First-principles data

K5CuO4 (P-1, No. 2), (100) facet by r2SCAN+U => surface energy 0.35 J/m2
Au3NbTe4 (Fmm2, No. 42) by r2SCAN+rVV10 => crystal density 8.58 g/cm^3, energy above the convex hull of competing phases 71 meV atom⁻¹, cohesive energy 3.70 eV per atom
half-Heusler MgAgAs, non-spin-polarized by r2SCAN meta-GGA => atomic volume 20.7 Å^3/atom; vs experiment: MgAgAs (F-43m): volume = 20.25 Å³/atom (diffraction)
ScZrVB6 (P-6m2, No. 187) by r2SCAN meta-GGA => highest magnetic moment on any atom 0.63 Bohr magnetons, spontaneous magnetization 0.00 T, spin polarization ratio at the Fermi energy (absolute value) 0.00 %, FM stabilisation energy against the most favourable competing order -8 meV per magnetic atom